First-principles data

compound, space group, system, method, remark, result, measured
Mg3ZnS4, "Pm-3m, #221", -, HSE06+D3(BJ), -, theoretical maximum gap around the Fermi energy 1.198 eV; theoretical highest occupied to lowest unoccupied eigenvalue gap 1.198 eV, -
bcc Fe, Im-3m, -, r²SCAN, -, average DOS within approximately ±0.4 eV of the Fermi level 0.622 states/eV per atom; spin polarisation near the Fermi level -62.96 %; maximum site-projected spin moment 2.800 μ_B, "ordered moment 2.2 μB (for Fe, neutron scattering)"
YLu3O6, "R3, #146", -, MACE-MPA-0+D3(BJ) (machine-learned potential), -, Debye characteristic temperature from elastic data 412.5 K, -
Cd4SeTe3, R3m, "V substituting for Cd (site 1 of 4), 25% V", GGA-PBEsol, -, M_tot per cell 2.959 μ_B; maximum site-projected spin moment 2.446 μ_B, -
CSi7, R3m, "Al substituting for C, 1 in 4", PW91, doubtful: it includes the strain energy of another functional's geometry, substitution energy E_sub -1.20 eV, -
CdZn2SeTe2, "P3m1, #156", -, GGA-PBEsol, -, ΔHf -0.43 eV/atom, -
calcite calcium carbonate, -, "substitutional aluminum impurity at the carbon site (AlC), x_Al = 25%", GGA-PBEsol, -, M_tot per cell 1 μ_B; maximum site-projected spin moment 0.192 μ_B, -
EuTe (europium telluride), "Fm-3m, #225", "(001) slab, 15.9 Å slab", GGA-PBE, -, net magnetic moment μ 3.50 μB/atom, -
AlSb (aluminum antimonide), -, "neutral antimony monovacancy (VSb), supercell size: 54 atoms", GGA-PBEsol, -, average nearest-neighbor outward relaxation at the defect site -0.293 Å; maximum atomic displacement in the host lattice 0.293 Å, -
NiSi2 (nickel disilicide), "P-3m1, #164", "(0001) slab, 21.2 Å slab", GGA-PBEsol, -, work function 5.41 eV, NiSi2 (Fm-3m): work function 5.03 eV
Co3Ni2Si10, "C2/m, #12", "neutral silicon monovacancy (VSi) (site 3 of 5), 45-atom supercell, referenced to the pure elements", DFT-LDA, doubtful: it includes the strain energy of another functional's geometry, E_f 1.92 eV, -
AsSb3STe2Se3, "Cm, #8", "substitutional silicon impurity at the antimony site (SiSb) (next to 2 S, 2 Se and 1 Te), substituted fraction x = 1/9", GGA-PBEsol, -, substitution energy E_sub 0.76 eV, -